With GGA-PBEsol, we obtain for rhombohedral ordered Mg0.5Zn0.5O (#166) (under biaxial strain of +2% in the (0001) plane) an atomic volume of 10 A^3/atom.
Calculations on rhombohedral ordered AlP0.5As0.5 (#160) ((0001) biaxial strain, ε_∥ = +3.6%, ε_⊥ = 0) with GW (G₀W₀@PBE) yield a calculated direct band gap of 2.445 eV.
With SCC-DFTB (tight binding), we obtain for silicon clathrate VIII (at p = 1.5 GPa) an atomic volume of 22 A^3/atom. When Si (Fd-3m) at ambient pressure is measured, the volume is 20.02 Å³/atom (298 K, diffraction).
With GGA-PBE, we obtain for tetragonal GaYN2 (#123) a crystal density of 6.023 g cm⁻³, a mean nearest-neighbour (NN) spacing of 2.330 angstrom, a length of lattice vector a of 3.323 angstrom, a length of lattice vector c of 4.660 angstrom and an average distance from the Y site to its 6 nearest neighbors of 2.343 angstrom.
Calculations on rutile-type zirconia (#136) with GW (G₀W₀@LDA) yield a calculated direct band gap of 5.258 eV. When ZrO2 (monoclinic, P21/c) is measured, the smallest direct gap is 5.3 eV (electron energy loss spectroscopy).
With GGA-PBE, we obtain for orthorhombic ordered Sn0.25Si0.75 (#42) (under biaxial strain of -0.75% in the (010) plane) a lowest ω_opt(Γ) (< 0 if imaginary) of 93.05 cm-1.
With HSEsol, we obtain for orthorhombic titanium orthosilicate (#65) (under biaxial strain of -1.5% in the (001) plane) a calculated E_g of 2.6 eV.
With PET-OMat-S (machine-learned potential), we obtain for rhombohedral GaBAsSb (#160) (remark: without LO-TO splitting) a highest-frequency Γ mode without LO–TO splitting of 667 cm-1.
Calculations on rhombohedral Mg2AsI (#160) with PET-OMat-S+D3(BJ) (machine-learned potential) yield a bulk modulus B_0 of 26 GPa.
Calculations on AgGaSe2 (P3m1) (on the lattice of AgInSe2) with GGA-PBE yield a calculated E_g of 0.0 eV. As measured, unstrained AgGaSe2 (I-42d) has a band gap of 1.83 eV (direct).
Calculations on hexagonal boron phosphide (#187) (P-6m2 before relaxation) with PBE+D3(BJ) yield a relative energy vs. the wurtzite polymorph of 470.9 meV atom⁻¹.
With GGA-PBEsol, we obtain for rhombohedral ordered AlAs0.2Sb0.8 (#160) ((0001) biaxial strain, ε_∥ = +2%, ε_⊥ = 0) a ΔE vs. the undeformed cell of 8.958 meV atom⁻¹ and a ⟨σ_∥⟩ (tension positive) of 2.495 GPa.
Calculations on rhombohedral ordered LiCl0.5I0.5 (#166) with DFT-LDA yield a calculated E_g of 3.1 eV.
With HSEsol, we obtain for trigonal Nb3VSe8 (#156) a total magnetic moment per atom of 0.3 μ_B/atom.
Calculations on monoclinic Pb3Ti2SnO9 (#6) ((001) biaxial strain, ε_∥ = +2.25%, ε_⊥ = 0) with r²SCAN0 yield a calculated direct band gap of 4.513 eV.
Calculations on monoclinic ordered Hf0.5Ti0.5S2 (#7) with PET-OMat-S (machine-learned potential) yield a formation energy per atom of -1.3 eV per atom.